Simulation summary

According to rVV10, an isolated sheet of HfTaS2Se2 [Cm, no. 8] (layer number N = 1) has a density of electronic states g(E) within roughly 0.2 eV on either side of the Fermi level of 0.427 states/eV per atom.
At the WC level, CaMgIn [P4/nmm] (remark: doubtful) shows a density of electronic states g(E) within roughly 0.2 eV on either side of the Fermi level of 0.438 states/eV per atom.
According to DFT-PBEsol, a Sc2ZrO(10-10) slab [P63/mmc, no. 194] (d_slab = 8.2 Å) has a density of electronic states g(E) within roughly 0.2 eV on either side of the Fermi level of 1.141 states/eV per atom.
At the DFT-r2SCAN level, ScCuGa2 [Cmcm, no. 63] shows a density of electronic states g(E) within roughly 0.2 eV on either side of the Fermi level of 0.391 states/eV per atom.
According to DFT-PBEsol, the (100) surface of Au8Al [C2/m] (4.4 Å film) (remark: doubtful) has a density of electronic states g(E) within roughly 0.2 eV on either side of the Fermi level of 0.346 states/eV per atom.
At the DFT-HSE06 level, BaMgAgGe2 [I-4m2] shows a density of electronic states g(E) within roughly 0.2 eV on either side of the Fermi level of 0.227 states/eV per atom.
According to DFT (LDA), the (101) surface of Mn5ZnGa4 [P4/mmm] (7.9 Å film) has a density of electronic states g(E) within roughly 0.2 eV on either side of the Fermi level of 0.730 states/eV per atom, a spin polarisation in the vicinity of the Fermi level of -26.74 % and a largest on-site spin moment of 3.471 μB.
At the DFT-PBEsol level, YMn2Ge2 [I4/mmm] shows a density of electronic states g(E) within roughly 0.2 eV on either side of the Fermi level of 0.572 states/eV per atom, a spin polarisation in the vicinity of the Fermi level of -24.91 % and a largest on-site spin moment of 2.005 μB. Measurements on it find an ordered moment of 2.23 μB (for Mn, 2 K, neutron powder diffraction).
According to DFT-HSE06, a (10-11)-oriented film of MgZr2 (approx. thickness 14 Å, In instead of the outermost Mg) has a density of electronic states g(E) within roughly 0.2 eV on either side of the Fermi level of 0.779 states/eV per atom.
According to WC, Ba3Cu2O5 [Immm, no. 71] has a density of electronic states g(E) within roughly 0.2 eV on either side of the Fermi level of 0.220 states/eV per atom.
According to DFT-PBEsol, a Ti2Ni2CuAl5(1 0 0) slab [P4/mbm, no. 127] (d_slab = 4.3 Å) has a density of electronic states g(E) within roughly 0.2 eV on either side of the Fermi level of 0.977 states/eV per atom.
At the vdW-DF-cx level, a rhombohedral V2O3(11-20) slab (d_slab = 9.5 Å) shows a density of electronic states g(E) within roughly 0.2 eV on either side of the Fermi level of 0.715 states/eV per atom, a spin polarisation in the vicinity of the Fermi level of 59.15 % and a largest on-site spin moment of 1.701 μB.
According to DFT-r2SCAN, a MoIrAl(1 0 0) slab [Imma, no. 74] (d_slab = 13.7 Å) has a density of electronic states g(E) within roughly 0.2 eV on either side of the Fermi level of 0.611 states/eV per atom.
According to DFT (LDA), the (11-20) surface of kotulskite (PdTe) [P63/mmc] (12.5 Å film) has a density of electronic states g(E) within roughly 0.2 eV on either side of the Fermi level of 0.483 states/eV per atom.
According to r2SCAN+D3(BJ)+SOC, a Ca2Ir2GaAl(0 0 1) slab [C2/c, no. 15] (d_slab = 8.3 Å) has a density of electronic states g(E) within roughly 0.2 eV on either side of the Fermi level of 0.513 states/eV per atom.
At the DFT-r2SCAN level, a (110) film of Fe3PtNi2 (about 7 Å thick (on the ordered crystal's own axes)) shows a density of electronic states g(E) within roughly 0.2 eV on either side of the Fermi level of 0.788 states/eV per atom, a spin polarisation in the vicinity of the Fermi level of -65.15 % and a largest on-site spin moment of 3.332 μB.
At the DFT-r2SCAN level, a CaNiIn4(1 1 0) slab [Cmcm, no. 63] (d_slab = 8.5 Å) shows a density of electronic states g(E) within roughly 0.2 eV on either side of the Fermi level of 0.591 states/eV per atom.
At the DFT-HSE06 level, an Ag4Al5(1 0 0) slab [P-1, no. 2] (d_slab = 16.1 Å) shows a density of electronic states g(E) within roughly 0.2 eV on either side of the Fermi level of 0.233 states/eV per atom.
According to DFT-PBEsol, the (0001) surface of Ta3W4Mo2 [P-3m1] (16.5 Å film) has a density of electronic states g(E) within roughly 0.2 eV on either side of the Fermi level of 0.664 states/eV per atom.
According to DFT-HSE06, a Co5GeSi4(1 1 0) slab [P4/m, no. 83] (d_slab = 18.1 Å) has a density of electronic states g(E) within roughly 0.2 eV on either side of the Fermi level of 0.184 states/eV per atom.
According to r2SCAN+SOC, a Hf2Zr2CN(1 0 0) slab [Cmmm, no. 65] (d_slab = 7.5 Å) has a density of electronic states g(E) within roughly 0.2 eV on either side of the Fermi level of 0.755 states/eV per atom.
At the DFT-r2SCAN level, an Ag2Cu4Al(11-20) slab [R3m, no. 160] (d_slab = 4.1 Å) shows a density of electronic states g(E) within roughly 0.2 eV on either side of the Fermi level of 0.378 states/eV per atom.
According to DFT (LDA), a (010)-oriented film of Ru2PtGa3 (≈13-Å-thick layer, film plane {110} in the underlying cubic frame) (remark: doubtful) has a density of electronic states g(E) within roughly 0.2 eV on either side of the Fermi level of 0.479 states/eV per atom.
According to DFT-PBEsol, the (110) surface of Fe2AlSi [P4/mmm] (3.9 Å film) has a density of electronic states g(E) within roughly 0.2 eV on either side of the Fermi level of 0.885 states/eV per atom and a largest on-site spin moment of 1.739 μB.